Computed values

| Formula | Symmetry | Case | Functional | Remark | Result | observed |
|---|---|---|---|---|---|---|
| CuTi | P-6m2 | neutral Ti_Cu, 36-atom cell | DFT (PBE) | - | average outward movement of the atoms coordinating the defect site 0.084 Å; max. displacement of host atoms 0.174 Å | - |
| NbVO4 (1 1 0) surface | I4_1md | 7.0 Å film | r²SCAN+rVV10 | - | E_vac − E_CBM 4.93 eV | - |
| InSe | R3m | atomically thin sheet, 2 layers | r²SCAN+D4 | - | calculated energy gap 1.49 eV | InSe (gamma, layered, R3m): optical gap 1.9 eV (few layers, 2 layers, photoluminescence) |
| Al4Ni3 (0 0 1) surface | C2/m | 9.1 Å film | DFT (LDA) | - | surface formation energy 1.79 J/m2 | - |
| Al2O3 | R3m | (11-20) surface, 7.5 Å film | DFT (LDA) | - | E_vac − E_CBM 3.79 eV | Al2O3 (phase not stated): electron affinity 1 eV |
| CaGe2 | P-3m1 | Cd_Ca, 1 in 9 | rSCAN | doubtful: it includes the strain energy of another functional's geometry | substitution energy 1.74 eV | - |
| W2B | I4/mcm | neutral N interstitial, 24-atom cell, B-rich | DFT (r2SCAN) | - | defect formation energy 2.57 eV | - |
| Co3Sn2S2 | R-3m | neutral S vacancy, 28-atom cell | revPBE | - | electronic density of states near the Fermi level (within about 0.4 eV) 0.591 states/eV per atom; spin polarization P close to the Fermi level 7.71 %; total magnetization of the cell 3.934 μ_B; maximum site-projected spin moment 0.713 μ_B | - |
| ordered Al0.75Ga0.25Sb | P-43m | - | DFT (PBE) | - | volume per atom 30.2 Å³ per atom | - |
| Ti3F6Br5Cl | C2 | - | PET-MAD-S 1.6+D3(BJ) (machine-learned potential) | doubtful: the cell and its end members may not have kept one structure | E_mix (ref. TiF2Cl2 and TiF2Br2, both Cmmm) -0.878 meV atom⁻¹ | - |
| RbH2PO4 | P2_1/m | - | DFT (PBE) | - | density 2.679 g cm⁻³; mean nearest-neighbour (NN) spacing 1.464 Å; lattice constant a 4.936 Å; cell length b 6.254 Å; c-axis length 7.621 Å; cell angle beta (conventional cell) 106.0 ° | RbH2PO4 (I-42d): density 2.805 g/cm³ (single crystal) |
| marcasite FeTe2 | Pnnm | Co_Fe, 25% Co | DFT (PBE) | doubtful | lattice constant a 5.288 Å; cell length b 6.259 Å; c-axis length 3.901 Å; mean dopant-site bond length (CN = 6) 2.585 Å; change in average atomic volume 0.926 % | - |